silver(III) oxide (space group Fdd2), [001] axis strained uniaxially by -1.5% by PBEsol => calculated band gap 0.4 eV
Ga2AlNP2 (space group I-4m2) by MN15-L => calculated band gap 1.1 eV
MgCdSnS3 (space group P3m1), using the MgPbSnS3 cell parameters by HSEsol => calculated band gap 1.4 eV
CaTaO3 (space group P4/mbm) by PBEsol => calculated band gap 0.0 eV
CsK2Rb2F5 (space group C2/m), [001] axis strained uniaxially by -1% by revPBE0 => calculated band gap 8.7 eV
HfSn2Se6 (space group C2/m) by rev-vdW-DF2 => calculated band gap 0.0 eV
Zn2TaN3 (space group Cmc21) by BLYP => calculated band gap 2.4 eV; vs measured: Zn2TaN3 (alloy, P63mc): band gap = 2.4 eV (film, UV-Vis absorption)
SnGe4O9 (space group C2) by HSE06 => calculated band gap 4.7 eV
KIrTe2 (space group P63/mmc) by PBEsol => calculated band gap 0.7 eV
Zn2Ga3AlO8 (space group R-3m), +3% biaxial strain in the (0001) plane, other dimensions held by MGGAC => calculated band gap 3.4 eV
AgCuBr6 (space group R-3) by HSE06 (remark: doubtful: a missing or small moment may come from starting with too little spin, or none) => calculated band gap 0.0 eV
RbInSe (space group P21/m) by HSE06 => calculated band gap 0.4 eV
InGaAl2P4 (space group Cm) by HSE06 => calculated band gap 2.2 eV
SiGeO4 (space group P1), under biaxial strain of -0.5% in the (100) plane by PBEsol+D3(BJ) => calculated band gap 4.4 eV
LaPO3 (space group R3m), on the lattice of LaAsO3 by AM05 => calculated band gap 3.0 eV
Ag5Al (space group P4/mmm) by HSE06 => calculated band gap 0.0 eV
ScSbSe (space group P4/nmm), [001] axis strained uniaxially by +4.5% by WC => calculated band gap 0.0 eV
SrCaMgS3 (space group C2/c), using the SrCaMgSe3 cell parameters by AK13 => calculated band gap 4.5 eV
Sc3AlN4 (space group Cmmm), under biaxial strain of -1.5% in the (001) plane by mTASK => calculated band gap 1.1 eV
NbRu2Zn (space group Fm-3m), 10 GPa by HSE06 => calculated band gap 0.0 eV
ScGa2AlN4 (space group P-4m2), -2% biaxial strain in the (110) plane by PBEsol => calculated band gap 2.3 eV
ilmenite sodium niobate, under biaxial strain of -1% in the (0001) plane by GLLB-SC => calculated band gap 6.8 eV; vs measured: unstrained NaNbO3 (orthorhombic perovskite, Pbcm): band gap = 3.45 eV
Al2Si2S5O (space group Cm) by HISS => calculated band gap 3.4 eV
Na2Li2CaP2 (space group R-3m), [1-100] axis strained uniaxially by -1.6% by r²SCAN+D4 => calculated band gap 1.6 eV
AgCu2AsTe4 (space group I-42m) by MS-B86bl => calculated band gap 0.0 eV
BaAu2Ge2 (space group I4/mmm) by mBEEF => calculated band gap 0.0 eV
CsKCd2As2 (space group P4mm) by HSEsol => calculated band gap 0.7 eV
wakefieldite (yttrium orthovanadate) by HSE06 => calculated band gap 4.5 eV; vs measured: band gap = 3.5 eV
2H-YCuO2 (space group P63/mmc), applied [11-20]–[1-100] shear of +2.4% by HSE06 => calculated band gap 3.9 eV; vs measured: unstrained YCuO2 (phase not stated): optical gap = 3.5 eV
Sr2AsBr (space group R-3m), under biaxial strain of +2.4% in the (0001) plane by r²SCAN => calculated band gap 1.8 eV
La2AuAg3 (space group Pmm2), 4 GPa by r²SCAN+SOC => calculated band gap 0.0 eV
Ge5SSeTe3 (space group Cm), under biaxial strain of +1% in the (001) plane by HISS+SOC => calculated band gap 0.5 eV